Calculated properties

Calculations on potassium tetratitanate (space group C2/m) with DFT-HSE06 yield a calculated band gap of 4.8 eV. In the lab, it shows a band gap of 3.54 eV (optical absorption edge).
With an optimally tuned hybrid with spin-orbit coupling, we obtain for YScSi2O7 (space group C2) a calculated band gap of 8.2 eV.
Calculations on Nb4Rh (space group R-3m) with DFT-r2SCAN yield a calculated band gap of 0.0 eV.
With DFT-HSE06, we obtain for BaGd$_{2}$O$_{4}$ (space group Pnma) a calculated band gap of 4.7 eV.